{"formula": "Rb2WOCl5", "sg": "I4mm", "case": "uniaxially strained by +1.5% along [001]", "xc": "r2SCAN", "lattice constant a [Å]": 6.951, "lattice constant c [Å]": 10.14, "density [g/cm³]": 3.713, "mean distance to the nearest neighbour [Å]": 2.498, "shortest distance from O to its first shell of neighbours [Å]": 1.705, "longest distance from O to its first shell of neighbours [Å]": 1.705}
{"formula": "Ac4SeS3Cl4", "sg": "P-43m", "xc": "EV93", "calculated band gap [eV]": 4.03}
{"formula": "N2Se3O2", "sg": "C2/c", "xc": "r2SCAN+D3(BJ)", "remark": "without LO-TO splitting", "highest zone-center phonon [cm⁻¹]": 930}
{"formula": "YBiSe2F2", "sg": "Pm", "xc": "PET-MAD-S 1.6+D3(BJ) (machine-learned potential)", "highest zone-centre vibration of the computed cell [cm⁻¹]": 373.0, "energy of mixing from BiSeF and YSeF in the P3m1 structure [meV/atom]": -14.55}
{"formula": "AgCNS", "sg": "Pnnm", "case": "+1.5% biaxial strain in the (001) plane, other dimensions held", "observed": "AgCNS (C2/c): band gap = 3.4 eV (powder, nanostructure, diffuse reflectance)", "xc": "DD-RSH-CAM", "calculated band gap [eV]": 4.97}
{"formula": "WRu3Si4", "sg": "R3", "xc": "SevenNet-l3i5 (machine-learned potential)", "lowest optical phonon at the zone centre (negative if imaginary) [cm⁻¹]": 104.7}
{"formula": "AlZn3GaSe6", "sg": "R3m", "xc": "r2SCAN+D3(BJ)", "volume [Å³ per atom]": 22.4}
{"formula": "MgZn2Te3", "sg": "Pmn21", "xc": "PBEsol", "volume [Å³ per atom]": 29.6}
{"formula": "Cs2TlCl5", "sg": "I4mm", "xc": "r2SCAN+D4", "electron effective mass [electron masses]": 0.68}
{"formula": "ZrPt5", "sg": "Cmmm", "xc": "EAM (force field)", "shear modulus (Hill average) [GPa]": 18.16, "Young's modulus (Hill average) [GPa]": 52.63, "Poisson's ratio (Hill average)": 0.449, "longitudinal speed of sound in a polycrystal [km/s]": 3.308, "transverse speed of sound in a polycrystal [km/s]": 1.008, "elastic Debye temperature [K]": 134.3}
{"formula": "trigonal barium disilicide", "case": "+0.75% (0001) biaxial strain", "observed": "unstrained BaSi2 (phase not stated): band gap = 1.3 eV (indirect, approximate)", "xc": "PBEsol", "calculated band gap [eV]": 0.00}
{"formula": "TaPd", "sg": "P4/mmm", "xc": "PBEsol", "lowest optical phonon at the zone centre (negative if imaginary) [cm⁻¹]": 129.8}
{"formula": "AgCuCdSiTe4", "sg": "I-4", "case": "+1% biaxial strain in the (110) plane", "xc": "HSE06", "lowest optical phonon at the zone centre (negative if imaginary) [cm⁻¹]": 38.27}
{"formula": "rubidium indium molybdate", "sg": "P-3m1", "xc": "rev-vdW-DF2+U", "calculated smallest direct gap [eV]": 4.406}
{"formula": "TiNbMoZn", "sg": "P4mm", "xc": "r2SCAN", "formation energy [eV per atom]": -0.16}
{"formula": "GaBrI2", "sg": "Cm", "case": "in the AlBrI2 lattice", "xc": "RS-DDH", "calculated band gap [eV]": 3.63}
{"formula": "Pb3GeS3Se", "sg": "Pmmm", "case": "on the lattice of SnPb3S3Se", "xc": "r2SCAN", "remark": "without LO-TO splitting", "highest zone-center phonon [cm⁻¹]": 193}
{"formula": "Mo4N3", "sg": "I4/mmm", "case": "on the lattice of Nb4N3", "xc": "r2SCAN+SOC", "density of states within about 0.2 eV of the Fermi level [states/eV per atom]": 1.000}
{"formula": "CuO", "sg": "P3m1", "observed": "CuO (monoclinic (tenorite), C2/c): highest zone-centre phonon = 625 cm⁻¹ (powder, 300 K, Raman spectroscopy)", "xc": "PET-OMat-S (machine-learned potential)", "remark": "without LO-TO splitting", "highest zone-center phonon [cm⁻¹]": 452}
{"formula": "Ba2PtSe", "sg": "R-3m", "xc": "PBEsol", "elastic Debye temperature [K]": 178.6}
{"formula": "LiInGeF6", "sg": "P312", "xc": "r2SCAN+SOC", "electron effective mass [electron masses]": 0.83}
{"formula": "Ta2WSiC4", "sg": "P3m1", "xc": "MACE-MPA-0 (machine-learned potential)", "lowest optical phonon at the zone centre (negative if imaginary) [cm⁻¹]": 48.94}
{"formula": "AlB2-type vanadium diboride", "xc": "PBEsol+DMFT", "largest lasting moment of a d shell in the paramagnet [μB]": 0.134, "largest instantaneous moment of a d shell [μB]": 1.761, "mass enhancement of the quasiparticles": 1.187}
{"formula": "Al2AsBi", "sg": "C222", "xc": "PBEsol", "remark": "without LO-TO splitting", "highest zone-center phonon [cm⁻¹]": 351}
{"formula": "Hf2NbC2N", "sg": "I4mm", "xc": "PET-OMAD-S (machine-learned potential)", "remark": "without LO-TO splitting", "highest zone-center phonon [cm⁻¹]": 640}
{"formula": "PtNiCu2", "sg": "P4/mmm", "xc": "HSE06", "calculated band gap [eV]": 0.00}
{"formula": "anhydrite (CaSO4)", "sg": "Cmcm", "case": "+0.8% uniaxial strain along [100]", "xc": "LC-ωPBE", "calculated band gap [eV]": 13.87}
{"formula": "Ti2S3Te", "sg": "Pmn21", "xc": "rVV10", "volume [Å³ per atom]": 22.6}
{"formula": "ZrAgSn", "sg": "I4mm", "xc": "MACE-MPA-0 (machine-learned potential)", "formation energy [eV per atom]": -0.14}
{"formula": "Sn2Si3C4Ge", "sg": "P3m1", "case": "+0.5% uniaxial strain along [11-20]", "xc": "PET-MAD-S 1.6 (machine-learned potential)", "energy relative to the unstrained cell [meV/atom]": 0.239, "uniaxial stress, positive in tension [GPa]": 1.082}
{"formula": "NiPtCl6", "sg": "R-3", "xc": "HSE06", "largest spin moment on one atom [μB]": 1.694}
{"formula": "chalcopyrite CdGeAs2", "sg": "I-42d", "case": "+3% uniaxial strain along [110], other dimensions held", "observed": "CdGeAs2 (I-42d): highest zone-centre phonon = 274 cm⁻¹ (at room temperature, by Raman scattering, on a slice of an ingot)", "xc": "GAM", "remark": "without LO-TO splitting", "highest zone-center phonon [cm⁻¹]": 230}